At the PBEsol level, the (001) face of Nb2Mo in I4/mmm, no. 139 (14.6 Å thin film) shows a WF of 3.86 eV.

According to SOGGA, the (10-10) surface of Y2Cu6Al in P-3m1 (13.9 Å film) (remark: doubtful: it includes the strain energy of another functional's geometry) has a γ_surf of 1.49 J/m^2.

According to r2SCAN, Ag4Al3 in R-3m, no. 166 has a V/N of 16.7 Å3/atom.

At the optB88-vdW level, the (110) face of Mg3Ir2Ag in P4/mmm, no. 123 (6.7 Å thin film) shows a WF of 4.66 eV.

At the r2SCAN+rVV10 level, neutral V_Bi in MgMnBi2S4Cl2 in C2/m, no. 12 (pure-element reservoirs, 30-atom supercell) (remark: not the ground state) shows a defect formation enthalpy ΔHf of 2.80 eV.

At the HSE06 level, the (001) face of HfPdAu2 in Pmmn, no. 59 (20.0 Å thin film) shows a theoretical band-gap energy of 0.00 eV.

At the r2SCAN level, the (010) face of YGe2NbO6 in Amm2, no. 38 (12.4 Å thin film) shows a CBM depth below vacuum of 3.11 eV.

According to HISS, neutral Mg_P in a sheet of CaMgP2Se6 (supercell size: 30 atoms) has a theoretical largest spacing between adjacent energy levels near the Fermi level of 2.059 eV and a largest local spin magnetic moment μ_spin of 0.380 Bohr magnetons.

At the WC level, the (100) face of BiInSe3 in Pnma, no. 62 (9.8 Å thin film) (remark: doubtful: it includes the strain energy of another functional's geometry) shows a γ_surf of 0.30 J/m^2.

At the BLYP level, Hf substituting for Sr (8-fold site) in beta-Sr2SiO4 in P21/c (1 in 8) (remark: doubtful: it includes the strain energy of another functional's geometry) shows an energy of substitution of 4.70 eV.

According to TM, a 2D sheet of Cu2MoBr6 in R-3, no. 148 (2 layers thick) has a magnetization M of 0.22 μB/atom.

According to HSE12s, neutral V_N (site 1 of 6) in InAl2B3N6 in Cm, no. 8 (supercell size: 36 atoms) has a theoretical largest spacing between adjacent energy levels near the Fermi level of 0.997 eV, a theoretical highest occupied to lowest unoccupied eigenvalue gap of 0.997 eV, a total spin moment per cell of 1 Bohr magnetons and a largest local spin magnetic moment μ_spin of 0.178 Bohr magnetons.

At the r2SCAN level, the (001) face of monoclinic manganese metagermanate (7.7 Å thin film) (remark: not the ground state) shows a CBM depth below vacuum of 4.55 eV.

At the LDA level, post-perovskite magnesium metagermanate shows a theoretical largest spacing between adjacent energy levels near the Fermi level of 2.791 eV and a theoretical highest occupied to lowest unoccupied eigenvalue gap of 2.791 eV. As measured, MgGeO3 (Pbca) has an optical gap of 5.68 eV (polycrystal, 295 K, diffuse reflectance).

According to r2SCAN+rVV10, Ni substituting for Hg in HgO in P3221 (1 in 12) has a total spin moment per cell of 2 Bohr magnetons and a largest local spin magnetic moment μ_spin of 1.615 Bohr magnetons.

According to HSE06, Mo_Fe in FeAuZn in P4/nmm, no. 129 (site fraction 1/8) has an energy of substitution of 0.96 eV.

At the vdW-DF3-opt2 level, the (010) surface of Sc2Ru3Al in Cmmm (13.1 Å film) shows a WF of 4.38 eV.

At the HSE06 level, neutral He_i in PdAg2GaF6 in P-1, no. 2 (pure-element reservoirs, 30-atom supercell) (remark: doubtful: it includes the strain energy of another functional's geometry) shows a defect formation enthalpy ΔHf of 0.67 eV.

At the HISS level, the (101) face of Zr6C2N in P4_2/mnm, no. 136 (9.5 Å thin film) shows a WF of 3.17 eV.

According to HSEsol, Ir7NiSn2Ge2 in Cm, no. 8 (remark: doubtful: it includes the strain energy of another functional's geometry) has a mixing enthalpy with respect to C2/m Ir7NiGe4 and C2/m Ir7NiSn4 of 9.783 meV per atom.

According to LDA, the (100) face of Rb2NbO3F in I4mm, no. 107 (6.0 Å thin film) has a theoretical band-gap energy of 1.27 eV.

According to r2SCAN+D3(BJ)-ATM, Mg_In in Cu4In in C2/c, no. 15 (site fraction 1/6) (remark: doubtful: it includes the strain energy of another functional's geometry) has an energy of substitution of -0.12 eV.

At the PBEsol+DMFT level, RbRuCl6 in R-3m, no. 166 shows a long-time d-shell moment in the paramagnet (maximum over sites) of 2.374 Bohr magnetons and a max. d-shell μ_inst of 2.708 Bohr magnetons.

At the PBEsol level, Cu_Pt (4-fold site) in Y2Pt3PdGe4 in C222, no. 21 (site fraction 1/9) shows an energy of substitution of 0.90 eV.

According to vdW-DF-cx, In_Sn in K2TaSnO6 in Fm-3m, no. 225 (site fraction 1/4) has a density of electronic states g(E) within roughly 0.4 eV on either side of the Fermi level of 0.601 states/eV per atom.

According to PBEsol+D3, the (001) face of CsHg2GaTe4 in I222, no. 23 (9.4 Å thin film) has a CBM depth below vacuum of 3.65 eV.

According to r2SCAN+rVV10, Pb_S in GaS (gallium(II) sulfide) in R-3m, no. 166 (site fraction 1/14) has an energy of substitution of 3.88 eV.

According to r2SCAN, the (001) face of CrB-type yttrium monosilicide in Cmcm, no. 63 (17.1 Å thin film) has a γ_surf of 1.23 J/m^2.

According to PBEsol, As substituting for Se (5-fold site) in BaSe3 in Cmcm (1 in 24) (remark: doubtful: the moment doesn't fit the electron count, so bands are partly filled on this k-mesh) has a total spin moment per cell of 0.832 Bohr magnetons and a largest local spin magnetic moment μ_spin of 0.193 Bohr magnetons.

At the r2SCAN level, Sc substituting for Zr in K2Li2ZrTe4 in C222 (1 in 4) shows a cell parameter a of 6.582 angstrom, a unit-cell parameter b of 14.38 angstrom, a c-axis length of 6.557 angstrom, an average nearest-neighbor distance at the 4-coordinate dopant site of 2.767 angstrom and a volumetric strain based on volume per atom of -1.216 %.

At the HSE06 level, the (11-20) face of La2SbSe in R-3m, no. 166 (6.6 Å thin film) shows a density of electronic states g(E) within roughly 0.2 eV on either side of the Fermi level of 0.331 states/eV per atom.

According to rev-vdW-DF2, the (100) face of YCuSb2 in P4/nmm, no. 129 (10.6 Å thin film) has a WF of 4.46 eV.